Computed values

Al3PNSb (space group P3m1) | DFT-PBE (remark: without LO-TO splitting) | highest Γ-point phonon frequency 677 cm^-1
Co3PtSi4 (space group R3) | GFN1-xTB (tight binding) (remark: without LO-TO splitting) | highest Γ-point phonon frequency 391 cm^-1
InGa4AlAs6 (space group #156) | GFN1-xTB (tight binding) (remark: without LO-TO splitting) | highest Γ-point phonon frequency 327 cm^-1
AlSb (space group #59), +0.8% biaxial strain in the (100) plane | DFT (r2SCAN) (remark: doubtful; without LO-TO splitting) | highest Γ-point phonon frequency 192 cm^-1; vs lab value: unstrained AlSb (F-43m): highest zone-centre phonon = 319 cm⁻¹ (infrared reststrahlen reflectivity)
TiMoCoAl (space group #47), +1.5% biaxial strain in the (010) plane | DFT-PBE (remark: without LO-TO splitting) | highest Γ-point phonon frequency 367 cm^-1
NaCa2Ta3O10 (space group #123) | MACE-MPA-0 (machine-learned potential) (remark: without LO-TO splitting) | highest Γ-point phonon frequency 919 cm^-1
cubic SrSnO3, +1% uniaxial strain along [001] | DFT-PBE (remark: without LO-TO splitting) | highest Γ-point phonon frequency 658 cm^-1
TiNiSi (space group #216), -1.2% biaxial strain in the (110) plane | PET-MAD-S 1.6 (machine-learned potential) (remark: without LO-TO splitting) | highest Γ-point phonon frequency 377 cm^-1
ordered Ba0.5Sr0.5F2 (space group #123) | DFT-PBE (remark: without LO-TO splitting) | highest Γ-point phonon frequency 325 cm^-1
InAlGaAs3 (space group #8) | PET-MAD-S 1.6 (machine-learned potential) (remark: without LO-TO splitting) | highest Γ-point phonon frequency 362 cm^-1
GeBiSbTe4, sheet | SevenNet-0 (machine-learned potential) (remark: without LO-TO splitting) | highest Γ-point phonon frequency 161 cm^-1
CdCu3O4 (space group #8) | PET-OMat-S (machine-learned potential) (remark: without LO-TO splitting) | highest Γ-point phonon frequency 458 cm^-1
TiAl (space group P-6m2), at 12 GPa | MEAM (force field) (remark: without LO-TO splitting) | highest Γ-point phonon frequency 493 cm^-1
cubic InP (space group #216), +1% uniaxial strain along [111] | Vashishta (force field) (remark: without LO-TO splitting) | highest Γ-point phonon frequency 318 cm^-1; vs lab value: InP (F-43m): highest zone-centre phonon = 304 cm⁻¹ (at room temperature, by Raman scattering, on a single crystal)
InGa3Al2P6 (space group #156) | SevenNet-0 (machine-learned potential) (remark: without LO-TO splitting) | highest Γ-point phonon frequency 398 cm^-1
B2 MgSc | DFT-PBEsol (remark: without LO-TO splitting) | highest Γ-point phonon frequency 267 cm^-1